Calculated properties

Calculations on PbMg₃SeTe₃ (#156) with PBEsol yield a mean high-frequency relative permittivity of 6.696 and a zero-frequency electronic refractive index (directional average) of 2.588.

With r2SCAN, we obtain for Li₂RaPbSe₄ (#121) (on the lattice of Li2RaGeSe4) (remark: doubtful) a mean high-frequency relative permittivity of 6.346 and a zero-frequency electronic refractive index (directional average) of 2.519.

Calculations on NaAlSnTe₃Se (#1) with r2SCAN yield a mean high-frequency relative permittivity of 6.157 and a zero-frequency electronic refractive index (directional average) of 2.481.

Calculations on Na₂MgZnB₂N₄ (#21) with r2SCAN yield a mean high-frequency relative permittivity of 3.242 and a zero-frequency electronic refractive index (directional average) of 1.800.

With r2SCAN+D3(BJ)-ATM, we obtain for Cs₂Rb₄OTe₂ (#12) a mean high-frequency relative permittivity of 3.858 and a zero-frequency electronic refractive index (directional average) of 1.964.

With PBEsol, we obtain for CsClF₆ (#148) (-0.8% biaxial strain in the (0001) plane) a mean high-frequency relative permittivity of 2.453, a zero-frequency electronic refractive index (directional average) of 1.566 and a signed birefringence (n_ε − n_ω) of 0.018.

Calculations on Mg₂ScNbO₆ (#12) with r2SCAN yield a mean high-frequency relative permittivity of 4.465 and a zero-frequency electronic refractive index (directional average) of 2.113.

Calculations on magnesium germanium arsenide (MgGeAs₂) (#33) with PBEsol (remark: doubtful) yield a mean high-frequency relative permittivity of 11.68 and a zero-frequency electronic refractive index (directional average) of 3.417.

Calculations on Cs₄KCuO₂Te (#123) (on the lattice of Cs4KCuO2Se) with PBEsol (remark: doubtful) yield a mean high-frequency relative permittivity of 3.867 and a zero-frequency electronic refractive index (directional average) of 1.966.

With PBEsol, we obtain for Ta4Rh4Ga2BiSb (I-4) (remark: doubtful) a mean high-frequency relative permittivity of 21.12 and a zero-frequency electronic refractive index (directional average) of 4.596.

Calculations on silver nitrate (AgNO₃) (#167) (+3% shear strain between [0001] and [11-20]) with PBEsol yield a mean high-frequency relative permittivity of 4.079 and a zero-frequency electronic refractive index (directional average) of 2.020. Experiment gives unstrained AgNO3 (Pbca) a refractive index of 1.744 (293 K).

Calculations on lanthanum tantalate (LaTaO₄) (#36) (-3.6% biaxial strain in the (010) plane, other dimensions held) with r2SCAN+D3(BJ)-ATM yield a mean high-frequency relative permittivity of 4.745 and a zero-frequency electronic refractive index (directional average) of 2.178. As measured, unstrained LaTaO4 (monoclinic P21/c) has an electronic permittivity of 4.63 (ceramic, 300 K, infrared reflectivity fit).

With SG4, we obtain for Ba2CN2BrCl (Cm) a mean high-frequency relative permittivity of 3.336 and a zero-frequency electronic refractive index (directional average) of 1.827.

With SOGGA, we obtain for Ag₂ZnSiS₄ (#82) a mean high-frequency relative permittivity of 6.745, a zero-frequency electronic refractive index (directional average) of 2.597 and a signed birefringence (n_ε − n_ω) of -0.085.

Calculations on Sr₆As₃P (#8) with PBEsol (remark: doubtful) yield a mean high-frequency relative permittivity of 8.669 and a zero-frequency electronic refractive index (directional average) of 2.944.

With PBEsol, we obtain for SrAg₂SiSTe₃ (#8) (remark: doubtful) a mean high-frequency relative permittivity of 8.979 and a zero-frequency electronic refractive index (directional average) of 2.997.